DFT results

Crystal & Symmetry & System & Functional & Remark & Calculated band gap [eV] & measured \\
\hline
MoReP$_{2}$I$_{2}$ & Pmc2$_{1}$ & - & r²SCAN+D3(BJ) & - & 0.0 & - \\
alpha-NaVO3 & C2/c & (001) surface, 11.1 Å film & PBEsol & - & 3.0 & bulk NaVO3 (C2/c): band gap = 3.1 eV (powder, 295 K, diffuse reflectance) \\
cubic caesium hexafluoroaluminate & Fm-3m & (110) surface, 9.8-Å-thick slab & r²SCAN+rVV10 & - & 5.7 & - \\
ordered Sn$_{0.5}$Si$_{0.5}$O$_{2}$ & I4$_{1}$/amd & (110) surface, 9.3-Å-thick slab & PBE & - & 1.7 & - \\
rhombohedral BiFeO3 & R3c & - & PBE & not the ground state & 0.0 & - \\
ordered Ca$_{0.75}$Sr$_{0.25}$ & Pm-3m & (111) surface, 9.7-Å-thick slab & r2SCAN & - & 0.0 & - \\
AlAgRhRu & F-43m & (110) surface, 6.6-Å-thick slab & PBE & - & 0.0 & - \\
alpha-quartz silicon(IV) oxide & - & (0001) surface, 9.2-Å-thick slab & HSE06@PBE & - & 5.5 & bulk SiO2 (quartz, P3121): band gap = 9.0 eV (approximate) \\
AgZn$_{7}$ & P-6m2 & - & r2SCAN & - & 0.0 & - \\
SnPbSeS & - & sheet & r2SCAN & - & 1.6 & - \\
HfSiZrTiO$_{8}$ & Pmm2 & - & PBE & - & 3.0 & - \\
Be2TeSe & P-4m2 & - & PBE0@PBE & - & 3.2 & - \\
Sc$_{2}$GaInO$_{6}$ & Cm & - & LDA & - & 3.4 & - \\
CdZnHg$_{4}$Te$_{6}$ & C2 & - & WC & - & 0.4 & - \\
SnSi$_{2}$O$_{6}$ & C2 & - & HSE06@PBE & - & 5.1 & - \\
CdMnTe2 & P3m1 & (11-20) surface, 9.0 Å film & HSE06 & not the ground state & 2.1 & bulk CdMnTe2 (alloy, F-43m): band gap = 2.2 eV (293 K, optical absorption edge) \\